With r2SCAN+SOC, we obtain for VMgN2 [#194] a DOS within ~0.2 eV of EF of 0.180 states/eV per atom, a maximum atom-resolved spin moment of 0.921 Bohr magnetons and a magnitude of the largest atomic orbital magnetic moment of 0.005 Bohr magnetons.
Calculations on AgInGa5 [P4/mmm] with HSEsol+SOC yield a DOS within ~0.2 eV of EF of 0.252 states/eV per atom.
Calculations on RhTa [#123] with WC yield a DOS within ~0.2 eV of EF of 0.732 states/eV per atom and a mean magnitude of the group velocity on the Fermi surface of 6.418 10⁵ m/s.
With BEEF-vdW, we obtain for Ga2IrLa [#63] a DOS within ~0.2 eV of EF of 0.660 states/eV per atom.
With GGA-PBEsol, we obtain for Ni2Pd2CoFe5 [#123] (-2% isotropic strain within the (001) plane) a DOS within ~0.2 eV of EF of 0.828 states/eV per atom, a spin polarization near the Fermi level of -52.00 %, a maximum atom-resolved spin moment of 2.849 Bohr magnetons and an average in-plane stress (tensile positive) of -4.449 GPa.
With GGA-PBEsol, we obtain for CuPdLa2O6 [#148] (+3% isotropic strain within the (0001) plane) a DOS within ~0.2 eV of EF of 0.558 states/eV per atom, an E_strained − E_unstrained of 17.33 meV atom⁻¹ and an average in-plane stress (tensile positive) of 7.762 GPa.
With M11-L, we obtain for Al6Ir2CaSr [#38] a DOS within ~0.2 eV of EF of 0.530 states/eV per atom.
Calculations on GaMnZrC [#187] with GGA-PBEsol yield a DOS within ~0.2 eV of EF of 0.602 states/eV per atom, a spin polarization near the Fermi level of -21.93 % and a maximum atom-resolved spin moment of 1.378 Bohr magnetons.
Calculations on InNi4U [#216] with PBEsol+SOC yield a DOS within ~0.2 eV of EF of 1.506 states/eV per atom and a maximum atom-resolved spin moment of 0.048 Bohr magnetons.
With r2SCAN meta-GGA, we obtain for Zn3Ga2RuLa3 [#189] a DOS within ~0.2 eV of EF of 0.823 states/eV per atom, a Hill-averaged shear modulus GH of 27.82 GPa, a Young's modulus E in the Hill approximation of 71.66 GPa, a single-crystal elastic constant C11 of 75.09 GPa, a single-crystal elastic constant C12 of 39.67 GPa and a single-crystal elastic constant C13 of 44.38 GPa.
With DFT-LDA, we obtain for Sn2CaKO6 [#65] (cell parameters taken from KCaNb2O6) a DOS within ~0.2 eV of EF of 0.646 states/eV per atom.
With GGA-PBEsol, we obtain for WTa2Ge2 [#127] a DOS within ~0.2 eV of EF of 0.546 states/eV per atom.
With HSE03, we obtain for TaS2 [#166] a DOS within ~0.2 eV of EF of 0.436 states/eV per atom and a mean magnitude of the group velocity on the Fermi surface of 5.977 10⁵ m/s.
With r2SCAN-L, we obtain for GaAlSc6O2 [#69] (-1% axial strain in the [010] direction) a DOS within ~0.2 eV of EF of 0.552 states/eV per atom.
With HSE06 hybrid DFT, we obtain for ordered Hf3Sn0.5Si0.5 [#200] a DOS within ~0.2 eV of EF of 0.930 states/eV per atom, a Hill-averaged shear modulus GH of 47.22 GPa, a Young's modulus E in the Hill approximation of 125.0 GPa, a single-crystal elastic constant C11 of 234.8 GPa, a single-crystal elastic constant C12 of 59.44 GPa and a single-crystal elastic constant C44 of 30.39 GPa.
With GGA-PBEsol, we obtain for FeScC2 [#38] (+1.6% isotropic strain within the (001) plane) a DOS within ~0.2 eV of EF of 0.546 states/eV per atom, a mean magnitude of the group velocity on the Fermi surface of 2.261 10⁵ m/s, a spin polarization near the Fermi level of -26.56 %, a maximum atom-resolved spin moment of 0.911 Bohr magnetons, a MAE (positive for easy axis) of 0.006 meV atom⁻¹ and a Ku of 0.086 MJ/m³.
In the lab, unstrained SnCo2Ti (Fm-3m) shows an ordered moment of 1.03 μB (for Co, Moment per Co). With rSCAN, we obtain for L21 SnCo2Ti (biaxially strained by +3% in the (110) plane, cell otherwise fixed) a DOS within ~0.2 eV of EF of 0.224 states/eV per atom, a mean magnitude of the group velocity on the Fermi surface of 4.326 10⁵ m/s, a spin polarization near the Fermi level of 97.70 % and a maximum atom-resolved spin moment of 1.254 Bohr magnetons.
Calculations on YScSe [P4/nmm] (on the lattice of YScTe) with r2SCAN meta-GGA yield a DOS within ~0.2 eV of EF of 0.953 states/eV per atom, a Hill-averaged shear modulus GH of 28.67 GPa, a Young's modulus E in the Hill approximation of 68.29 GPa, a single-crystal elastic constant C11 of 69.46 GPa, a single-crystal elastic constant C12 of 30.09 GPa and a single-crystal elastic constant C13 of 15.62 GPa.
Calculations on GaRe2C [#187] with HSE06 hybrid DFT yield a DOS within ~0.2 eV of EF of 0.459 states/eV per atom and a mean magnitude of the group velocity on the Fermi surface of 5.966 10⁵ m/s.
Calculations on AuSrGe2 [#63] (+2% isotropic strain within the (001) plane) with BLYP yield a DOS within ~0.2 eV of EF of 0.355 states/eV per atom.
Calculations on AuPt4Hf5 [#123] (cell parameters taken from Ti5Pt4Au) with r2SCAN+rVV10 yield a DOS within ~0.2 eV of EF of 0.650 states/eV per atom.
Calculations on Ga5FeU [#123] with optB88-vdW yield a DOS within ~0.2 eV of EF of 1.048 states/eV per atom and a maximum atom-resolved spin moment of 0.001 Bohr magnetons.
With r2SCAN+D3(BJ), we obtain for V2NbGe [#40] (cell parameters taken from NbV2Si) a DOS within ~0.2 eV of EF of 1.121 states/eV per atom.
Calculations on delafossite PdCoO2 [R-3m] (+2% uniaxial strain along [0001], other dimensions held) with PBEsol+U yield a DOS within ~0.2 eV of EF of 0.142 states/eV per atom, an E_strained − E_unstrained of 7.450 meV atom⁻¹ and a tension-positive uniaxial stress of 11.48 GPa.
With PBEsol+SOC, we obtain for CsPrS2 [R-3m] a DOS within ~0.2 eV of EF of 1.847 states/eV per atom, a maximum atom-resolved spin moment of 1.859 Bohr magnetons and a magnitude of the largest atomic orbital magnetic moment of 1.993 Bohr magnetons.
Calculations on MoYN2 [#166] with r2SCAN meta-GGA yield a DOS within ~0.2 eV of EF of 0.403 states/eV per atom and a mean magnitude of the group velocity on the Fermi surface of 4.115 10⁵ m/s.
With r2SCAN meta-GGA, we obtain for SrNiAl2 [Cmcm] a DOS within ~0.2 eV of EF of 0.469 states/eV per atom.
With r2SCAN meta-GGA, we obtain for TaMgO3 [#63] a DOS within ~0.2 eV of EF of 0.136 states/eV per atom.
With r2SCAN meta-GGA, we obtain for GaNiPdAg [#47] a DOS within ~0.2 eV of EF of 0.271 states/eV per atom.
Calculations on Pt8TaZr [#65] (cell parameters taken from ZrTaAu8) with DFT-LDA yield a DOS within ~0.2 eV of EF of 1.396 states/eV per atom.
With HSEsol, we obtain for TiNiCu4Al2 [Pmmm] a DOS within ~0.2 eV of EF of 0.401 states/eV per atom.
With DFT-LDA, we obtain for Zr2RuSi2 [Immm] a DOS within ~0.2 eV of EF of 0.578 states/eV per atom.